DFT results

1. orthorhombic Mn$_8$Ir$_9$Au$_5$Al$_4$ (Amm2): r²SCAN mass density 14.25 g/cc, ΔE vs. competing phases 45 meV per atom, cohesion energy 5.23 eV per atom, N(E$_F$) 0.32 per eV per atom
2. orthorhombic Cd$_2$NbSbO$_7$ (Imma): HSE06 calculated direct band gap 3.37 eV
3. FeVO4 (P-43m): r²SCAN E$_f$ -2.06 eV per atom; vs observed: FeVO4 (P-1): formation enthalpy -277.72 kcal/mol, or -2.0072 eV/atom (298 K)
4. Sc2VRe3 (R-3m), (10-17) surface: r²SCAN surface formation energy 2.64 J/m^2
5. orthorhombic Ba$_2$La$_2$GeSe$_3$ (Pmma), (001) surface: r2SCAN+rVV10 surface formation energy 0.39 J/m^2
6. monoclinic Zn$_4$TiGe$_2$SiN$_8$ (P2$_1$): a hybrid's calculation of manganese's light (HSE06 ΔSCF on r2SCAN+U's structure, scaled to measurement) Mn²⁺ photoluminescence (PL) energy 2.03 eV
7. cubic IrAsTe (P2$_1$3): r2SCAN+rVV10 total magnetic moment per atom 0.00 μB per atom
8. rhombohedral Na$_3$Nb$_3$MoO$_{12}$ (R$\bar{3}$): r²SCAN mean atomic volume 13.7 Å³/atom
9. D022 TaPt$_3$ (I4/mmm), (114) surface: r²SCAN surface formation energy 2.30 J/m^2
10. orthorhombic Cu$_2$SiSe$_3$ (Imm2): r²SCAN K$_0$ 72 GPa
11. trigonal YSn$_4$Te$_2$ (P$\bar{3}$m1): r²SCAN mean atomic volume 36.7 Å³/atom
12. BeGa2O4 (Pnma): r2SCAN+rVV10 K$_0$ 225 GPa